DFT results

[DFT (r2SCAN)] fcc gold, (001) surface plane, 22.4-Å-thick slab: theoretical energy band gap = 0.00 eV; vs observed: bulk Au (Fm-3m): band gap 0 eV (a metal, no gap)